First-principles data

Task: estimate the DFT (r2SCAN) result for Sc3UN4 in Cmmm, #65.
Answer: E_f -1.97 eV per atom

Q: What does r2SCAN+rVV10 give for Au2SbS2 in C2/m, #12?
A: The E_f is -0.14 eV per atom.

Task: estimate the r2SCAN for the defects, against the other code's G0W0 band edges result for powellite (CaMoO4).
Answer: p-type Fermi-level pinning energy relative to the G₀W₀ valence band maximum 1.64 eV and n-type doping limit below the G0W0 CBM 0.07 eV

Q: What does r2SCANh give for Ag8Al7WO16 in P-3m1, #164 (remark: the magnetic order is undecided)?
A: The maximum local magnetic moment is 1.29 μ_B, the spontaneous magnetization is 0.10 T and the min(E_non-FM) − EFM is 5 meV per magnetic atom.

Q: What does DFT (r2SCAN) give for double perovskite La2MgPtO6?
A: The magnetic moment per atom is 0.00 μB per atom.

Task: estimate the DFT (r2SCAN) result for a neutral N vacancy in Ca3GeN in Pm-3m.
Answer: change in net magnetic moment per vacancy -2.66 μ_B

Task: estimate the DFT (r2SCAN) result for Pd5CdSe (001) in P4/mmm, #123.
Answer: r2SCAN-calculated hydrogen adsorption energy ΔE_H -0.81 eV, *CO adsorption energy ΔE from r2SCAN -1.886 eV and E_ads(H) − E_ads(CO) (r²SCAN) 1.08 eV

Task: estimate the DFT (r2SCAN) result for Mn2Fe3Ge in I4_1/amd, #141.
Answer: magnetic moment per atom 2.40 μB per atom

Q: What does hybrid DFT (HSE06) give for Ni16Ti7GeO32 in P-43m, #215?
A: The E_f is -2.16 eV per atom.

In the lab, LaRhO3 (Pnma) shows a volume of 12.43 Å³/atom (294 K, diffraction).
Q: What does DFT (r2SCAN) give for orthorhombic LaRhO3?
A: The average volume per atom is 12.5 Å^3/atom.

Q: What does r2SCANh give for LuTi8Nb8Sb7O48 in P1?
A: The calculated Eg^SOC is 3.31 eV, the density is 5.54 g/cm3 and the decomposition energy ΔEd (compound minus competing phases) is 23 meV/atom.

Q: What does DFT (r2SCAN) give for Zr2TiRh3 in Immm, #71?
A: The average volume per atom is 17.0 Å^3/atom.

Q: What does hybrid DFT (HSE06) give for La2ReO5 in I4/m, #87?
A: The calculated E_gap is 2.13 eV.

Task: estimate the DFT (r2SCAN) result for Mg36Ir17Ag in P4/mmm.
Answer: density 7.84 g/cm3, decomposition energy ΔEd (compound minus competing phases) 22 meV/atom, cohesive energy 3.77 eV per atom and total density of states (TDOS) at EF 0.27 per eV per atom

Task: estimate the hybrid DFT (HSE06) result for Lu3Ga5O12 garnet.
Answer: magnetic moment per atom 0.00 μB per atom

Task: estimate the DFT (r2SCAN) result for AlTi4N3 in P63/mmc.
Answer: r2SCAN square-wire resistivity ρ (w = 8 nm, T = 300 K) 99.6 μΩ·cm

Q: What does DFT (r2SCAN) give for Pt9Ga3B4 (21-31) in P-62c, #190?
A: The surface energy σ is 1.58 J m-2.

Q: What does r2SCAN+rVV10 give for GaBi in P4/nmm, #129?
A: The density is 8.37 g/cm3, the decomposition energy ΔEd (compound minus competing phases) is 77 meV/atom, the cohesive energy is 2.71 eV per atom and the total density of states (TDOS) at EF is 0.31 per eV per atom.

Q: What does DFT (r2SCAN) give for TaRu3Si2 in P4/mmm?
A: The magnetic moment per atom is 0.00 μB per atom.

Task: estimate the DFT (r2SCAN) result for Sr2PdIn6 (21-30) in P-3m1, #164.
Answer: surface energy σ 0.64 J m-2

Q: What does DFT (r2SCAN) give for HfW23N48 in C222, #21 (remark: the magnetic order is undecided)?
A: The maximum local magnetic moment is 0.13 μ_B, the spontaneous magnetization is 0.01 T and the absolute spin polarisation at the Fermi level is 61 %.

Task: estimate the DFT (r2SCAN) result for BaLa2Ta2N6 in I4/mmm, #139.
Answer: E_f -1.49 eV per atom

Task: estimate the r2SCAN+rVV10 result for Ba4OF6 in P4_2/nmc, #137.
Answer: density 4.84 g/cm3, decomposition energy ΔEd (compound minus competing phases) 35 meV/atom and cohesive energy 5.49 eV per atom

Q: What does DFT (r2SCAN) give for orthorhombic MnNiGe (101)?
A: The surface energy σ is 1.38 J m-2.